DFT results

ωB97M-V//ωB97X-D3(BJ) gives the gas-phase dissociation GeF4(thf) → GeF4 + THF (thf: tetrahydrofuran) (remark: not checked against measurements) a BDE(0 K) of 0.63 eV.

LAK + Boltzmann transport gives hcp Ru(10-10) with an ordered adlayer of one O atom per primitive surface cell (cut with its top layer 0.78 Å above the next, primitive surface cell) (remark: the same calculation in r2SCAN missed its lab check; the layer's order was imposed; the layer has no moiré or disorder to scatter from) a 1 - p (0 for a specular surface) of 0.464, a resistivity increase due to surface scattering times film thickness, per surface, for thick films, averaged over the direction of current flow of 3.14 μΩ cm nm, a (ρ − ρ$_{bulk}$)·d per surface of a thick film, current parallel to [1-210] of 3.55 μΩ cm nm and a (ρ − ρ$_{bulk}$)·d per surface of a thick film, current parallel to [0001] of 2.71 μΩ cm nm.

PBEsol + Boltzmann transport with a constant relaxation time predicts that LaPd2Al2 [P4/nmm] (r2SCAN structure) (remark: the same calculation in r2SCAN missed its lab check on Hall coefficients for a constant mean free path; the mean Hall coefficient's sign depends on the scattering that is assumed; so anisotropic that a polycrystal's value can lie far from the mean) has an ordinary R$_{H}$ at 295 K (H ∥ a, low-field limit, negative if electron-like) of 0.866 ×10⁻¹⁰ m³/C, a low-field ordinary Hall coefficient R$_{H}$ at 295 K for B ∥ c of 1.89 ×10⁻¹⁰ m³/C and an ordinary Hall coefficient R$_{0}$ in the weak-field limit at 295 K, averaged over directions (negative for electron-like carriers) of 1.21 ×10⁻¹⁰ m³/C.

ωB97M-V//r2SCAN+rVV10 predicts that the etch reaction SrF2(s) + Hacac(g) → SrF(acac)(g) + HF(g) of SrF$_{2}$ in its bulk form [Fm-3m] (remark: only r2SCAN+rVV10 has a lab check's verdict) has an overall ΔE per removed atom of 4.05 eV.

rev-vdW-DF2 on r2SCAN+rVV10 geometries predicts that one Cr atom on free-standing monolayer 1H-WSe2 with O in place of one Se of the upper face (remark: not checked against measurements; assumes that the spin changes freely) has an E$_{b}$(top→bottom) through the sheet, referenced to the landing site of 1.71 eV and a bottom-to-top penetration barrier (E$_{b}$) from the as-landed adsorbed state of 1.49 eV.

HSEsol gives a F$_{N}$-Li$_{Ga}$ pair in GaN (ground-state configuration in each charge state) (remark: not checked against measurements) a relaxation volume ΔV$_{rel}$ of the 0 charge state of 3.8 Å3, a slope of the defect formation energy versus biaxial strain in the (001) plane (tensile positive) for charge state 0 of -87 meV/%, a strain derivative of the defect formation energy for uniaxial stress along [100] (tensile strain positive), charge state 0, minimum over defect orientations of -29 meV/% and a highest slope of formation energy vs. tensile strain among defect orientations, uniaxial stress along [100], charge 0 of -29 meV/%.

In experiments on Ti2PbC (P63/mmc), a = 3.201, c = 13.78 Å (powder). RPBE gives Ti$_{2}$PbC MAX phase a unit-cell parameter a of 3.2508 Å and a c-axis length of 14.1702 Å.

PBE0-D3(BJ) on r2SCAN+rVV10 geometries gives the reaction Si-N + H2 → Si-H + H-N of one molecule with one Si-N bond in amorphous SiBCN with 8 at.% H (Si$_{28}$B$_{24}$N$_{54}$C$_{8}$H$_{10}$ model) (for a single typical 1.74 Å bond, target Si 4-fold coordinated by N, leaving N attached to 1 B and 2 Si at 116° and 121° to the bond) (remark: barely checked against measurements; the glass is a bond-switching model; other bonds change too; this glass's gap and easiest reactions may be those of defects; probably about 0.2 eV too low, to judge by coupled cluster on molecules; the attacked bond doesn't fully break) a transition-state energy relative to the gas-phase molecule and pristine glass of 2.06 eV and an E$_{a}$ (from the molecule's lowest state next to the bond) of 1.79 eV.